DFT results

When L12 Pt3In in Pm-3m (+2.25% uniaxial strain along [111]) is calculated with optB88-vdW (remark: without LO-TO splitting), the top zone-centre optical mode is 174 1/cm.
When CuSn4 in Ccce (+1% uniaxial strain along [010]) is calculated with PET-MAD-S 1.6 (machine-learned potential) (remark: doubtful; without LO-TO splitting), the top zone-centre optical mode is 158 1/cm.
We ran r2SCAN on 2H-Au (+1% uniaxial strain along [11-20]) (remark: without LO-TO splitting) and found that its top zone-centre optical mode is 134 1/cm.
When ordered Sc0.5Al0.5N in R-3m (at 7.5 GPa) is calculated with GAM (remark: without LO-TO splitting), the top zone-centre optical mode is 674 1/cm.
When Ta9Sn2Pb in C2/m (-3.6% biaxial strain in the (100) plane, other dimensions held) is calculated with PET-OMAD-S (machine-learned potential) (remark: without LO-TO splitting), the top zone-centre optical mode is 242 1/cm.
We ran PBEsol on BaSrSn2Te4 in P2/m (remark: without LO-TO splitting) and found that its top zone-centre optical mode is 129 1/cm.
We ran r2SCAN on K2PdF3Br in Amm2 (remark: without LO-TO splitting) and found that its top zone-centre optical mode is 511 1/cm.
When Pb2Ge3C in Cm is calculated with PBEsol (remark: without LO-TO splitting), the top zone-centre optical mode is 598 1/cm.
We ran PBEsol on ScHf2Ir3 in P4/mmm (remark: without LO-TO splitting) and found that its top zone-centre optical mode is 271 1/cm.
We ran PET-OMat-S (machine-learned potential) on Ru4SnN2O in P-6m2 (remark: without LO-TO splitting) and found that its top zone-centre optical mode is 469 1/cm.
We ran r2SCAN on Cd6S3Se2Te in R3m (remark: without LO-TO splitting) and found that its top zone-centre optical mode is 289 1/cm.
We ran PET-OMAD-S (machine-learned potential) on Sc3Bi2S in Immm (remark: without LO-TO splitting) and found that its top zone-centre optical mode is 292 1/cm.
When Sr3Bi2Se6 in R-3m (-1% uniaxial strain along [1-100]) is calculated with MACE-MPA-0+D3(BJ) (machine-learned potential) (remark: without LO-TO splitting), the top zone-centre optical mode is 197 1/cm.
When TiHfCN in I-4m2 is calculated with MACE-MPA-0 (machine-learned potential) (remark: without LO-TO splitting), the top zone-centre optical mode is 663 1/cm.
When Cu3InAl2 in P4/mmm is calculated with PBEsol (remark: without LO-TO splitting), the top zone-centre optical mode is 299 1/cm.
When CaPdGa2Ge in I4mm is calculated with MACE-MPA-0 (machine-learned potential) (remark: without LO-TO splitting), the top zone-centre optical mode is 195 1/cm.
We ran BEEF-vdW on Si2CSn in Fmm2 (+3% biaxial strain in the (010) plane) (remark: without LO-TO splitting) and found that its top zone-centre optical mode is 647 1/cm.
When ZrTe2 in R-3m is calculated with rVV10 (remark: without LO-TO splitting), the top zone-centre optical mode is 200 1/cm.
We ran PET-MAD-S 1.6 (machine-learned potential) on HfAu4Zn in Cmmm (remark: without LO-TO splitting) and found that its top zone-centre optical mode is 148 1/cm.
When TiW4 in R-3m is calculated with PBEsol (remark: without LO-TO splitting), the top zone-centre optical mode is 293 1/cm.
We ran r2SCAN on Cu2ZrTe3 in C2/m (at 4 GPa) (remark: without LO-TO splitting) and found that its top zone-centre optical mode is 250 1/cm.
We ran GFN1-xTB (tight binding) on Zr3SSe5 in P3m1 (at 4 GPa) (remark: doubtful: it relaxed to a cell whose proportions differ from the given one's by over 8%; without LO-TO splitting) and found that its top zone-centre optical mode is 274 1/cm.
We ran r2SCAN on BaO in P42/mnm (remark: without LO-TO splitting) and found that its top zone-centre optical mode is 383 1/cm. In experiments on BaO (Fm-3m), the highest zone-centre phonon is 146 cm⁻¹ (infrared TO mode).
We ran HSE06 on Y3PtZn2 in P4/mmm (remark: without LO-TO splitting) and found that its top zone-centre optical mode is 186 1/cm.